Calculated properties

| formula | symmetry | case | functional | remark | cell volume per atom [Å³ per atom] | experiment |
|---|---|---|---|---|---|---|
| L21 GaMnCo2 | - | - | SevenNet-l3i5 (machine-learned potential) | - | 11.7 | - |
| orthorhombic W13Ta3 | No. 38 | - | DFT-PBEsol | - | 16.0 | - |
| triclinic PbSnCs2Se6 | No. 1 | - | DFT (r2SCAN) | - | 36.8 | - |
| orthorhombic CaCd3O4 | No. 65 | ε_biax = +1% in the (001) plane | DFT-PBEsol | - | 13.3 | - |
| tetragonal Al8Ir | No. 139 | ε_biax = -2.25% in the (110) plane | DFT-PBEsol | - | 14.9 | - |
| tetragonal WTa2Ge2 | No. 127 | ε_biax = -3% in the (001) plane | DFT (r2SCAN) | - | 15.6 | - |
| rhombohedral AgSbS2 | No. 166 | - | DFT-PBEsol | - | 20.3 | AgSbS2 (C2/c): volume = 23.17 Å³/atom (diffraction) |
| FePt2Ni | I4/mmm | - | DFT (r2SCAN) | - | 13.5 | - |
| tetragonal Al2Ni4La | No. 139 | - | MACE-MPA-0 (machine-learned potential) | - | 14.7 | - |
| tetragonal AuAgCo4Zr6 | No. 139 | uniaxial [001] strain of -0.5% | DFT (r2SCAN) | - | 17.2 | - |
| trigonal Mo2AgLuO8 | No. 164 | under 5 GPa | DFT (r2SCAN) | - | 15.2 | - |
| monoclinic ScYC3N6 | No. 8 | - | PET-OMAD-S (machine-learned potential) | - | 11.6 | - |
| Ag3NbS2Se2 | Cmm2 | - | PET-OMat-S (machine-learned potential) | - | 29.1 | - |
| triclinic C22H32Se4 | No. 2 | - | rVV10 | - | 9.3 | - |
| monoclinic BaO6Br2 | No. 15 | - | hybrid DFT (HSE06) | - | 18.8 | volume = 17.99 Å³/atom (diffraction) |
| tetragonal ZnCo2W | No. 123 | - | DFT (LDA) | - | 11.7 | - |
| cubic BiDyBa2O6 | No. 225 | under 4 GPa | DFT-PBEsol | - | 15.4 | BiDyBa2O6 (Fm-3m) at ambient pressure: volume = 15.81 Å³/atom (diffraction) |
| MnCo5Tl6 | Cmmm | - | DFT-PBEsol | - | 16.2 | - |
| rhombohedral Ru3TiBa4O12 | No. 166 | - | DFT-PBEsol | doubtful | 13.1 | - |
| Ti6C | P-31m | - | SOGGA | - | 15.3 | - |
| orthorhombic Ti2N2S | No. 36 | uniaxial [001] strain of +1% | DFT (r2SCAN) | - | 18.1 | - |
| tetragonal Sn2Rh | No. 140 | ε_biax = +1% in the (001) plane | DFT-PBEsol | - | 19.6 | unstrained Sn2Rh (I4/mcm): volume = 19.25 Å³/atom (diffraction) |
| tetragonal Au2MgF12 | No. 115 | - | r2SCAN+D3(BJ) | - | 15.0 | - |
| orthorhombic Rh5Hf | No. 65 | under 2 GPa | PET-OMAD-S (machine-learned potential) | - | 14.2 | - |
| monoclinic S | No. 14 | - | PET-OMAD-S+D3(BJ) (machine-learned potential) | doubtful: it relaxed to a cell whose proportions differ from the given one's by over 8% | 20.8 | volume = 24.41 Å³/atom (diffraction) |
| C18H14O2Te2 | P-1 | - | rVV10 | - | 11.5 | - |
| tetragonal NaCoBa2N | No. 123 | - | r2SCAN+rVV10 | - | 24.8 | - |
| Bi3O4Cl | P4/mmm | - | AM05 | - | 17.4 | Bi3O4Cl (C2/c): volume = 18.66 Å³/atom (293 K, diffraction) |
| CdPbSeTe | P4/nmm | at 3 GPa | DFT-PBEsol | - | 26.9 | - |
| monoclinic Ga4P3F3 | No. 8 | - | SevenNet-0 (machine-learned potential) | - | 17.9 | - |
| Al2PSb | Fdd2 | I-4 order | hybrid DFT (HSE06) | - | 24.4 | - |
| orthorhombic SnGe3Se3Te | No. 38 | ε_biax = +1% in the (100) plane | DFT (r2SCAN) | - | 25.6 | - |